delafossite CuFeO2 (R-3m); r2SCAN+rVV10; volume 11 Å³/atom; vs experiment: volume 11.41 Å³/atom (diffraction)